Computed values

## CsN3 (R-3m)
SCAN0 results
volume: 27.3 Å³ per atom

## SrGa4O7 (C2/c), +1.6% uniaxial strain along [001]
MACE-MPA-0+D3(BJ) (machine-learned potential) results
volume: 14.6 Å³ per atom
experiment: unstrained SrGa4O7 (C2/c): volume = 14.11 Å³/atom (diffraction)

## Be3ZnSe4 (P-43m), at 2.5 GPa
HSE06 results
volume: 17.9 Å³ per atom

## AgGaSn2 (P4/mmm)
SCAN+rVV10 results
volume: 21.9 Å³ per atom

## w-BN (P63mc), -4.5% uniaxial strain along [11-20]
PBEsol results
volume: 5.7 Å³ per atom
experiment: unstrained BN (F-43m): volume = 5.91 Å³/atom (diffraction)

## γ-H4NBr, uniaxial [100] strain of +1.5%
rVV10 results
volume: 11.2 Å³ per atom
experiment: unstrained H4NBr (P4/nmm): volume = 11.70 Å³/atom (diffraction)

## ordered Cd0.5Hg0.5S (P3m1), (0001) plane strained biaxially by +2.4%
Stillinger-Weber (force field) results
volume: 25.8 Å³ per atom

## Ag2HgGeTeSSe2 (P1)
HSE06 results
volume: 27.2 Å³ per atom

## Al2WO6 (P-31m), at 10 GPa
PET-MAD-S 1.6 (machine-learned potential) results
volume: 9.0 Å³ per atom

## W2C (Pnnm)
r²SCAN+D3(BJ)+SOC results
volume: 12.3 Å³ per atom

## Nb (Fd-3m)
EAM (force field) results
volume: 19.3 Å³ per atom
experiment: Nb (Im-3m): volume = 18.07 Å³/atom (diffraction)

## Sc3GeTe2 (Immm)
PBEsol results
volume: 23.1 Å³ per atom

## InTlSe2 (R3m)
LDA results
volume: 24.7 Å³ per atom
experiment: InTlSe2 (I4/mcm): volume = 27.90 Å³/atom (diffraction)

## ordered Mg0.6Zn0.4Se (I-4m2), uniaxial [110] strain of +2%
TM results
volume: 24.5 Å³ per atom

## Ba3In2As3P (C2)
HISS results
volume: 31.7 Å³ per atom

## AlBN2 (Cm), (010) plane strained biaxially by +1%
r²SCAN+rVV10 results
volume: 8.8 Å³ per atom